{"compound": "MgS", "space_group": "Fm-3m", "system": "on the lattice of MgSe", "method": "PW91", "hole mass (harmonic mean over directions) [m_e]": 0.471}
{"compound": "Ba₂Bi₂O₂Se₃", "space_group": "C2/m, monoclinic", "system": "under uniaxial strain of -0.75% in the [010] direction", "method": "GGA-PBEsol", "theoretical band gap [eV]": 1.31}
{"compound": "ordered Mg₀.₂₅Zn₀.₇₅O", "space_group": "Cm, monoclinic", "system": "under uniaxial strain of +3% in the [001] direction", "method": "GGA-PBE", "lattice constant a [Å]": 11.95, "lattice constant b [Å]": 3.255, "lattice constant c [Å]": 5.849, "density [g/cm³]": 4.760, "mean distance to the nearest neighbour [Å]": 2.000, "shortest distance from Mg to its first shell of neighbours [Å]": 1.986}
{"compound": "C₂WZr", "space_group": "P-6m2, hexagonal", "system": "-1% biaxial strain parallel to (0001)", "method": "PET-OMat-S (machine-learned potential)", "energy relative to the unstrained cell [meV/atom]": 3.854, "mean in-plane stress, positive in tension [GPa]": -5.176}
{"compound": "Sn7Ge3Si2", "space_group": "P3m1", "system": "-2.4% uniaxial strain along [1-100]", "method": "GGA-PBE", "volume [Å³/atom]": 30.2}
{"compound": "GaAl2N3", "space_group": "P63mc", "method": "GLLB-SC", "theoretical smallest direct gap [eV]": 4.800, "experimental value": "GaAl2N3 (alloy, P63mc): band gap 4.87 eV (film, optical transmittance and reflectance)"}
{"compound": "Fe₂Pd", "space_group": "Immm, orthorhombic", "method": "GGA-PBEsol", "density [g/cm³]": 9.526, "mean distance from the Fe site to its 12 nearest neighbours [Å]": 2.639}
{"compound": "B2 W₀.₅Mo₀.₅", "system": "ε_biax = +1.5% in the (001) plane, all other strains zero", "method": "EAM (force field)", "lowest optical phonon at the zone centre (negative if imaginary) [cm⁻¹]": 181.3}
{"compound": "Zr4CN3", "space_group": "R-3m", "system": "+1.5% biaxial strain in the (10-10) plane, other dimensions held", "method": "GGA-PBE", "density of states within about 0.2 eV of the Fermi level [states/eV per atom]": 0.304}
{"compound": "Fe₂Pd₃Pt₃", "space_group": "P4mm, tetragonal", "system": "-0.75% biaxial strain parallel to (001)", "method": "GGA-PBE", "magnetic moment [μB/atom]": 1.09}
{"compound": "ordered CoGe₀.₂₅Si₀.₇₅", "space_group": "R3, rhombohedral", "system": "under uniaxial strain of +1% in the [0001] direction", "method": "GGA-PBEsol", "energy relative to the unstrained cell [meV/atom]": 0.948, "uniaxial stress, positive in tension [GPa]": 2.897}
{"compound": "Li₂NbO₆Ta", "space_group": "R-3, rhombohedral", "method": "MACE-MPA-0+D3(BJ) (machine-learned potential)", "bulk modulus [GPa]": 147}
{"compound": "GeO₆Si₂", "space_group": "C2, monoclinic", "system": "-1.6% biaxial strain parallel to (010)", "method": "rigid-ion Morse (force field)", "remark": "without LO-TO splitting", "highest zone-center phonon [cm-1]": 1049}
{"compound": "C₃GeSi₃Sn", "space_group": "P3m1, trigonal", "method": "r²SCAN", "remark": "doubtful: it includes the strain energy of another functional's geometry", "formation energy [eV/atom]": 0.30}
{"compound": "O₆RuTiV₂", "space_group": "R3, rhombohedral", "method": "MACE-MPA-0 (machine-learned potential)", "elastic constant C44 [GPa]": 74.57}
{"compound": "ordered Mg₀.₂₅Cd₀.₇₅Te", "space_group": "P3m1, trigonal", "system": "uniaxial strain ∥ [11-20]: +3%, transverse dimensions constant", "method": "GGA-PBE", "mean distance to the nearest neighbour [Å]": 2.862, "shortest distance from Cd to its first shell of neighbours [Å]": 2.871, "longest distance from Cd to its first shell of neighbours [Å]": 2.891}